Simulation summary

At the SCAN0 level, wurtz-stannite Cu₂GeSe₄Zn shows a computed band-gap energy of 1.83 eV. Experiment gives Cu2GeSe4Zn (I-4) a band gap of 1.38 eV (powder, diffuse reflectance).
According to r2SCAN+rVV10, FeNi₄Pd₂Pt (Pmmm) (on the lattice of FeCo2PtNi4) has a total magnetic moment per atom of 0.87 Bohr magnetons per atom.
According to WC, CeAg3Sb2 (P-3m1) has a largest single-site spin moment (m_max) of 0.880 μ_B.
At the EV93 level, Si₃W₂ (C2/m) shows a N(E) within ~0.2 eV of EF of 0.450 states/eV per atom.
At the MACE-MPA-0 (machine-learned potential) level, Mn4GaGe3 (R3) (remark: without LO-TO splitting) shows a highest optical phonon frequency at Γ of 242 cm^-1.
According to GGA-PBEsol, Gd₃O₇Ru (Cmcm) has a lattice parameter a of 10.57 Å, a lattice constant b of 7.242 Å, a unit cell dimension c of 7.377 Å, a density of 8.054 g cm⁻³, an average nearest-neighbor distance of 2.079 Å and a shortest O–neighbor distance in the first coordination shell of 1.943 Å. As measured, it has a = 10.643, b = 7.345, c = 7.38 Å (diffraction, on the paper's own axes).
At the r²SCAN level, Co2Au2CuSb (P-6m2) shows a total magnetic moment per atom of 0.50 Bohr magnetons per atom.
At the B3LYP level, Sb2PTe3 (Cm) (+1% uniaxial strain along [001]) shows a computed band-gap energy of 0.00 eV.
According to r²SCAN, Fe₁₀Si (C2/m) (no spin) (remark: doubtful: the cells may differ in a second way, such as a distortion that only some of them made, so their differences needn't come from the stated change) has a cell volume per atom of 10.3 A^3/atom.
According to HSE, Fe₂O₉RuSr₃ (P4/mmm) has a total magnetic moment per atom of 0.76 Bohr magnetons per atom.
At the LDA level, Ni₅Pt₃Sn₄Zr₄ (P4̄3m) shows a N(E) within ~0.4 eV of EF of 0.612 states/eV per atom.
According to GGA-PBEsol, ordered Rb₀.₅Li₀.₅HBrCl (C2) (-2.4% uniaxial strain along [010]) has a computed band-gap energy of 4.62 eV.
According to LDA, BaV3O8 (C2/m) (remark: doubtful: the average over energy may be far from the value at the Fermi level itself, and can even change the other way) has a N(E) within ~0.4 eV of EF of 0.324 states/eV per atom.
At the LDA level, Au₄BiSbSn₂ (F222) (remark: doubtful: it includes the strain energy of another functional's geometry) shows an energy difference ΔE with respect to the I4/mmm ordered configuration of -4.332 meV atom⁻¹.
At the PET-MAD-S 1.6 (machine-learned potential) level, Ba₂Rh₂Zn (R3̄m) shows a cell volume per atom of 33.9 A^3/atom.
According to PET-OMat-S (machine-learned potential), In₃Pd₄Sn₃ (P2/m) has an energy difference ΔE with respect to the P2/c ordered configuration of -1.952 meV atom⁻¹.